Task: estimate the PBEsol result for Li3NbS4 (lithium niobium sulfide) (P-43m).
Answer: energy of formation -1.13 eV per atom

Q: What does optB86b-vdW give for intermetallic RhPt2 (Immm)?
A: The volume is 14.8 Å³ per atom.

Task: estimate the r²SCAN result for FeAuF6 (iron gold fluoride) (R-3) (-1.6% biaxial strain in the (10-10) plane).
Answer: lowest optical phonon at the zone centre (negative if imaginary) 121.9 cm⁻¹

When CuGaO2 (phase not stated) is measured, the optical gap is 3.6 eV (direct absorption edge, at F and L points).
Q: What does TASK give for 2H-CuGaO2 (P63/mmc)?
A: The calculated band gap is 1.86 eV.

Task: estimate the PBEsol result for Pb2H2O2ClBr (P3m1).
Answer: lowest optical phonon at the zone centre (negative if imaginary) 29.50 cm⁻¹, mean electronic relative permittivity 4.792, long-wavelength refractive index (mean over directions) 2.189 and birefringence (extraordinary less ordinary index) 0.097

Task: estimate the r²SCAN result for intermetallic CoSn2 (Fm-3m) (+0.5% biaxial strain in the (001) plane) (remark: without LO-TO splitting).
Answer: top optical phonon 182 cm⁻¹

Q: What does rSCAN give for ZrNH (F-43m)?
A: The calculated band gap is 2.09 eV.

Q: What does TPSSh give for B4NP2As (Cm)?
A: The calculated band gap is 0.97 eV.

Task: estimate the MACE-MPA-0 (machine-learned potential) result for IrAsO4 (I41md).
Answer: energy of formation -1.03 eV per atom

Experiment gives MgCu2SnS4 (I-42m) a band gap of 1.6 eV.
Task: estimate the HSE06 result for MgCu2SnS4 (magnesium copper tin sulfide) (P-42m).
Answer: calculated band gap 1.20 eV

Q: What does PBEsol give for RhTi3 (Pm-3m) (on the lattice of RhAl3)?
A: The calculated band gap is 0.00 eV.

Q: What does PBEsol give for Sr2SnPbSi (Pm) (on the lattice of Sr2SnSiGe)?
A: The lowest optical phonon at the zone centre (negative if imaginary) is 46.89 cm⁻¹.

Q: What does HSE06 give for Nb2FePtSn2 (I-42d) (-3% biaxial strain in the (100) plane)?
A: The volume is 18.0 Å³ per atom.

Task: estimate the HSE06+D3 result for C2F4 (P21/c) (at 3 GPa).
Answer: calculated smallest direct gap 6.840 eV

Q: What does r2SCAN+SOC give for Ni7Ge (nickel germanide) (Fm-3m) (+3.6% biaxial strain in the (001) plane)?
A: The density of states within about 0.2 eV of the Fermi level is 0.953 states/eV per atom, the largest spin moment on one atom is 0.783 μB and the largest orbital moment on one atom, in size is 0.061 μB.

Task: estimate the HISS+SOC result for intermetallic CuAuSn (P42/mmc).
Answer: density of states within about 0.4 eV of the Fermi level 0.303 states/eV per atom

Task: estimate the PBEsol result for In2Ga3As2Sb3 (Imm2) (remark: without LO-TO splitting).
Answer: top optical phonon 228 cm⁻¹

Q: What does LDA (VWN) give for LiLuSTe (P3m1)?
A: The mean electron mass is 0.70 electron masses.

Task: estimate the AM05 result for Mg2TeS (Cm).
Answer: calculated band gap 1.98 eV

Q: What does AM05 give for intermetallic Fe3Al (Fm-3m) (remark: without LO-TO splitting)?
A: The top optical phonon is 381 cm⁻¹.

Task: estimate the PBEsol result for intermetallic MgRh2Ga (Fm-3m).
Answer: electron-phonon coupling constant λ 0.104 and electrons' mean free path at 300 K 33.48 nm

Task: estimate the PBEsol result for LaCuSi (lanthanum copper silicide) (P63/mmc) (on the lattice of LaZnSi).
Answer: lowest optical phonon at the zone centre (negative if imaginary) 75.02 cm⁻¹

Q: What does PET-OMat-S (machine-learned potential) give for BeHg3Te3S (R3m)?
A: The transverse speed of sound in a polycrystal is 1.443 km/s and the elastic Debye temperature is 154.5 K.

Task: estimate the MACE-MPA-0 (machine-learned potential) result for Ca6Al2O (calcium aluminum oxide) (C2/m).
Answer: volume 27.1 Å³ per atom

When HgTe (zinc blende, F-43m) is measured, the highest zone-centre phonon is 116 cm⁻¹ (film, 1.5 K, resonant Raman scattering).
Q: What does PBEsol give for HgTe (mercury telluride) (P42/mnm) (remark: without LO-TO splitting)?
A: The top optical phonon is 139 cm⁻¹.

Task: estimate the TASK result for Ag3VSe4 (silver vanadium selenide) (P-43m).
Answer: calculated band gap 0.82 eV

Q: What does PBEsol give for ZrTi2CuIn2 (I4/mmm)?
A: The energy of formation is -0.20 eV per atom.

Task: estimate the LDA result for intermetallic MgYSn2 (P4/mmm).
Answer: volume 23.4 Å³ per atom

Task: estimate the PBEsol result for Sn2CN4 (Aea2) (-1.2% uniaxial strain along [001]).
Answer: calculated smallest direct gap 1.819 eV

Task: estimate the MACE-MPA-0 (machine-learned potential) result for Sr2SiO4 (Fddd).
Answer: shear modulus (Hill average) 35.02 GPa, Young's modulus (Hill average) 92.21 GPa, Poisson's ratio (Hill average) 0.316, longitudinal speed of sound in a polycrystal 5.682 km/s, transverse speed of sound in a polycrystal 2.945 km/s and elastic Debye temperature 391.9 K

Q: What does r²SCAN give for GaAl3N2P2 (Cmm2)?
A: The volume is 15.0 Å³ per atom.

Q: What does PET-OMat-S (machine-learned potential) give for intermetallic HfTiIn (P4/nmm)?
A: The bulk modulus is 87 GPa.